Q: What does r²SCAN give for SrYAl4 [I-4m2]?
A: The D_calc is 3.167 g/cm3, the average nearest-neighbour interatomic distance is 2.802 Å, the unit-cell edge length a is 4.370 Å, the unit cell dimension c is 15.62 Å and the ⟨d_NN⟩ (Al site, 3-fold coordination) is 2.564 Å.

Q: What does r2SCANh give for Cd2SeTe [I-42d, No. 122]?
A: The calculated E_g^dir is 1.535 eV.

Q: What does PET-OMat-S (machine-learned potential) give for Au3InNi2 [P-6m2, No. 187]?
A: The min. optical phonon freq. at Γ (imag. as negative) is 36.10 cm⁻¹.

Task: estimate the optPBE-vdW result for AgLaN [P4/nmm, No. 129].
Answer: bulk modulus 87 GPa

Q: What does GGA-PBEsol give for Cu2FeGa4 [I4/mmm, No. 139] (-1% equibiaxial strain in (100)) (remark: without LO-TO splitting)?
A: The top zone-centre optical mode is 306 cm⁻¹.

Task: estimate the HLE17 result for Al3Fe2Mn [P4/mmm, No. 123] (P = 4 GPa).
Answer: calculated band gap 0.00 eV

Q: What does LDA give for BaCdO2 [P3121, No. 152]?
A: The V/N is 18.6 Å³/atom.
As measured, BaCdO2 (Pnma) has a volume of 16.86 Å³/atom (diffraction).

Q: What does SevenNet-0 (machine-learned potential) give for CdCu2S2Se2V [Fmm2, No. 42]?
A: The formation energy is -0.47 eV atom⁻¹.

Q: What does TPSSh give for ZrTiSnS6 [P3m1] (-2% uniaxial strain along [11-20])?
A: The calculated band gap is 1.04 eV.

Q: What does GGA-PBEsol give for Pb5S2Se2Te [R3m, No. 160] (-2% [0001] uniaxial strain)?
A: The V/N is 28.0 Å³/atom.

Q: What does r²SCAN give for HgMgS4Zn2 [R3m, No. 160]?
A: The conduction-band effective mass is 0.18 m_e.

Q: What does HSE give for Zr4Si2CN [P-3m1] (-0.75% biaxial strain in the (0001) plane)?
A: The min. optical phonon freq. at Γ (imag. as negative) is 88.39 cm⁻¹.

Task: estimate the LDA result for Cd3Se2Te3Zn2 [Imm2, No. 44] (+1% equibiaxial strain in (010)).
Answer: V/N 28.8 Å³/atom

Task: estimate the LDA result for AuPbSb [F-43m].
Answer: min. optical phonon freq. at Γ (imag. as negative) 86.62 cm⁻¹

Q: What does HSE give for HfPdZn2 [F-43m, No. 216]?
A: The formation energy is -0.48 eV atom⁻¹.

Task: estimate the PET-MAD-S 1.6 (machine-learned potential) result for AsO8SbV2 [P2, No. 3].
Answer: min. optical phonon freq. at Γ (imag. as negative) -208.1 cm⁻¹

Q: What does HSE give for Sn3Ge4C [P3m1] (+2% uniaxial strain along [0001]) (remark: doubtful)?
A: The electronic DOS in a window of about ±0.2 eV centered on the Fermi energy is 0.100 states/eV per atom.

Task: estimate the r2SCAN+D3(BJ)-ATM result for CaGaAsO [P63mc].
Answer: hole effective mass m_h* harmonically averaged over directions 0.238 m_e

Task: estimate the r²SCAN result for CaCuGe [P-6m2, No. 187] (lattice fixed to that of SrCuGe) (remark: doubtful: two programs disagree under PBEsol).
Answer: ρλ figure of merit for c-axis transport 28.55 10⁻¹⁶ Ω m²

Q: What does r²SCAN give for SSn3Te2 [Cm, No. 8]?
A: The formation energy is -0.30 eV atom⁻¹.

Q: What does MACE-MPA-0+D3(BJ) (machine-learned potential) give for Ba3O3Sr [R3m, No. 160]?
A: The bulk modulus is 27 GPa.

Q: What does r²SCAN give for AuC2SnTi4 [P-6m2, No. 187]?
A: The electronic DOS in a window of about ±0.2 eV centered on the Fermi energy is 0.616 states/eV per atom.

Q: What does r²SCAN give for wurtzite CdSe [P63mc]?
A: The V/N is 28.9 Å³/atom.
Experimentally, CdSe (P63mc) has a volume of 28.05 Å³/atom (diffraction).

Task: estimate the r2SCAN-L result for In4Ni3Pd [Im-3m, No. 229] (remark: doubtful).
Answer: electronic DOS in a window of about ±0.2 eV centered on the Fermi energy 0.415 states/eV per atom

Task: estimate the GGA-PBEsol result for F6LiV [C2/m, No. 12] (+2.4% [001] uniaxial strain).
Answer: average electronic part of the relative permittivity 2.373, isotropically averaged refractive index n(λ → ∞) 1.540 and min. optical phonon freq. at Γ (imag. as negative) -27.41 cm⁻¹

Task: estimate the r²SCAN result for HgMg6Se3Te4 [R3m, No. 160].
Answer: conduction-band effective mass 0.17 m_e

Task: estimate the r2SCAN+SOC result for PdPt3 [I4/mmm, No. 139] (+1.5% equibiaxial strain in (001)).
Answer: electronic DOS in a window of about ±0.2 eV centered on the Fermi energy 1.593 states/eV per atom, average electron speed at the Fermi level 2.774 10⁵ m/s, E_strain 4.026 meV per atom and average in-plane stress (tensile positive) 2.611 GPa

Q: What does PBEsol+D3(BJ) give for S2Sb [C2/m, No. 12]?
A: The calculated E_g^dir is 0.148 eV.

Task: estimate the AM05 result for AgAlZr2 [I4/mmm, No. 139].
Answer: V/N 19.0 Å³/atom

Q: What does rVV10 give for CaGe3S4 [Pm, No. 6]?
A: The bulk modulus is 45 GPa.

Q: What does HSE give for As5B2In3 [Imm2, No. 44]?
A: The formation energy is -0.03 eV atom⁻¹.

Task: estimate the GGA-PBEsol result for Al3GaS4Se2 [Cm, No. 8].
Answer: static dielectric constant κ 7.6